r2SCAN meta-GGA predicts that the (210) surface of La2ZnO4 (Pnma) has an IE (semilocal DFT) of 5.31 eV and a depth of the conduction band minimum below the vacuum level in semilocal DFT of 2.02 eV. r2SCAN+rVV10 gives cubic Ti3Zn3N (Fd-3m, no. 227) a modulus of rigidity (G) of 103 GPa and a Young's modulus E of 254 GPa. HSE06, as a correction to r2SCAN+rVV10 gives an orthorhombic K2Cu2GeSe4(110) slab (Ibam, no. 72) (remark: about 0.5 eV more on a face of like energy) an ionisation energy calculated with HSE06 of 4.52 eV and an EA (HSE06, most stable surface) of 2.79 eV. r2SCAN meta-GGA predicts that Y3PtAg2 (P4/mmm) has a compression modulus of 84 GPa. r2SCAN meta-GGA predicts that hexagonal aluminum monosulfide (AlS) (P6_3/mmc, no. 194) has a calculated density of 2.16 g/cm3, a decomposition energy (negative if stable) of 18 meV/atom and a cohesive energy of 4.29 eV atom⁻¹. r2SCAN meta-GGA predicts that orthorhombic Ca3Pd6Bi5 (Pmmn, no. 59) has a calculated density of 9.24 g/cm3, a decomposition energy (negative if stable) of 15 meV/atom, a cohesive energy of 3.63 eV atom⁻¹ and a density of states at the Fermi energy of 0.35 per eV per atom. the study of doping limits (r2SCAN+rVV10, against HSE06's band edges) gives tetragonal MgZnSi2P4 (I-4, no. 82) an upper limit of the Fermi level under n-type doping, measured down from the CBM of -0.17 eV, a p-type dopability limit above the valence band edge of 0.52 eV and a higher of the two doping limits, each measured into the gap from its band edge of 0.52 eV. GGA-PBEsol predicts that triclinic HoY3Fe4Ge8O28 (P1, no. 1) has a compression modulus of 103 GPa. r2SCAN meta-GGA predicts that Cu17Sn2 (R-3m) has a volume of 13.0 Å^3/atom. r2SCAN+rVV10 predicts that orthorhombic LaTl2Bi2 (Cmcm, no. 63) has a magnetization M of 0.00 μB per atom. G0W0 with spin-orbit coupling predicts that monoclinic Ag8Al8TeS15 (C2, no. 5) has a computed Eg of 3.04 eV. r2SCAN+rVV10 gives cubic BaSrZrNbO6 (F-43m, no. 216) a volume of 13.9 Å^3/atom. HSE06 hybrid DFT gives orthorhombic Cr2GeO5 (Cmcm, no. 63) a largest atomic magnetic moment of 2.38 μB, a magnetic polarization J of 0.00 T and a ferromagnetic stabilization energy relative to the lowest competing magnetic order of -19 meV per magnetic atom. r2SCAN meta-GGA predicts that monoclinic magnesium sesquicarbide (Mg2C3) (C2/m, no. 12) has a modulus of rigidity (G) of 69 GPa and a Young's modulus E of 172 GPa. an optimally tuned hybrid (PBE-based) predicts that tetragonal CdZnSi2As4 (I-4, no. 82) has a tuned amount of Fock exchange in the short range of 25.6 % and a spatial spread of the Wannier orbital on which the hybrid functional is tuned of 3.55 Å². r2SCAN+rVV10 predicts that a defect chalcopyrite cadmium indium selenide(101) slab (I-4, no. 82) has a surface energy per unit area of 0.66 J/m^2. r2SCAN meta-GGA gives orthorhombic Ti3Mn (Immm, no. 71) a calculated density of 5.44 g/cm3, a decomposition energy (negative if stable) of 2 meV/atom, a cohesive energy of 4.38 eV atom⁻¹ and a density of states at the Fermi energy of 0.66 per eV per atom. HSEsol predicts that rhombohedral copper scandium oxide has an E_f of -2.60 eV atom⁻¹. the study of a defect (r2SCAN, along one configuration coordinate) gives a Cu-for-Al substitution in tetragonal Al2CS (I-42d, no. 122) a FWHM of the defect emission band at 300 K of 0.31 eV and a HR factor of the defect of 4.8. r2SCAN+rVV10 predicts that FeOCl-type zirconium nitride bromide has an E_f of -1.90 eV atom⁻¹. r2SCAN+rVV10 predicts that Sc3PdAl3Si2 (P-62m) has a calculated density of 4.12 g/cm3, a decomposition energy (negative if stable) of -49 meV/atom, a cohesive energy of 5.05 eV atom⁻¹ and a density of states at the Fermi energy of 0.39 per eV per atom. HSE06 hybrid DFT predicts that rhombohedral thallium(III) sulfide (Tl2S3) (R-3m, no. 166) has a computed direct gap Eg^dir of 0.57 eV. r2SCAN meta-GGA predicts that hexagonal KLiS (P6_3/mmc, no. 194) has a calculated density of 1.90 g/cm3 and a cohesive energy of 3.17 eV atom⁻¹. r2SCAN meta-GGA gives rhombohedral Sb3AsTe3 (R3m, no. 160) an E_f of -0.06 eV atom⁻¹. RPBE gives orthorhombic La5Bi4Te (Immm, no. 71) a H adsorption energy (RPBE) of 0.31 eV, a ΔE_ads(OH) at the RPBE level of -1.12 eV and a H adsorption energy minus OH adsorption energy (RPBE) of 1.43 eV. r2SCAN meta-GGA gives an isolated Pt impurity in rhombohedral Hf8C4N (R-3m, no. 166) a platinum heat of solution of 0.73 eV, an enthalpy of solution of Pt at saturation of 3.36 eV and a ΔV_rel(Pt) of 15.5 Å^3. r2SCAN meta-GGA predicts that orthorhombic BiTiNbO6 (Pna2_1, no. 33) has a self-trapping energy of the electron polaron of 0.27 eV, an electron polaron level below the CBM of 1.04 eV and a depth of the self-trapped electron level on Ti of 1.04 eV. HSE06 hybrid DFT gives monoclinic TlBiP2S6 (P2_1, no. 4) a computed direct gap Eg^dir of 2.50 eV and a computed E_gap with SO coupling of 1.70 eV. As measured, it has an optical gap of 1.81 eV (at 298 K, by diffuse reflectance) and a band gap of 1.81 eV (optical). r2SCAN meta-GGA predicts that the (221) surface of Hf8C3N2 (C2/m) (remark: on (221), next to Hf) has a r2SCAN activation energy for dissociation of adsorbed H2 of 0.11 eV, an energy of dissociatively adsorbed H2 with adjacent fragments, using the r²SCAN functional of -1.82 eV and an ETS for H2 dissociation in r2SCAN of -0.12 eV. r2SCAN+U gives monoclinic Li4CrTiO6 (C2, no. 5) a calculated density of 3.60 g/cm3 and a decomposition energy (negative if stable) of 19 meV/atom. r2SCAN meta-GGA predicts that orthorhombic cadmium tin nitride (CdSnN2) (Pmc2_1, no. 26) has a compression modulus of 132 GPa. r2SCAN+rVV10, against HSE06's band edges gives an As-for-Se substitution in orthorhombic ordered Mg0.5Zn0.5Se (Pmn2_1, no. 31) a depth of the donor charge transition level from the CBM of 2.53 eV, an EA − EV of 1.02 eV and a deepest defect level measured from the nearest band edge of 1.02 eV.